Computed values

Formula; Symmetry; Case; Functional; Remark; Volume [Å³ per atom]; observed
CdZnS2; P3m1; -1% uniaxial strain along [0001]; PET-OMAD-S (machine-learned potential); -; 22; -
HfN4V3; Cmmm, no. 65; -; GGA-PBE; doubtful; 10; -
AlB2-type tantalum diboride; -; -; LDA; -; 9; volume = 8.81 Å³/atom (diffraction)
AlAs5In5P; Pm, no. 6; -; r²SCAN; -; 27; -
PtNi2Sn; Fm-3m; -; GGA-PBE; -; 14; -
boron nitride; P-6m2, no. 187; +3% biaxial strain parallel to (0001); LDA; -; 9; unstrained BN (F-43m): volume = 5.91 Å³/atom (diffraction)
Mg3O4Sn; Cm, no. 8; -; GGA-PBEsol; -; 13; -
AgCa2Ge; P4/mmm, no. 123; -; PBE+D3; -; 24; -
chalcopyrite LiInSe2; I-42d; -; revPBE; -; 28; -
CrNbS4; P-6m2, no. 187; -1% biaxial strain parallel to (0001); rVV10; doubtful; 18; -
S2SeZn3; P31m, no. 157; -; PET-OMat-S (machine-learned potential); -; 21; -
β-quartz silicon(IV) oxide; -; -; GGA-PBEsol; -; 14; volume = 13.23 Å³/atom (diffraction)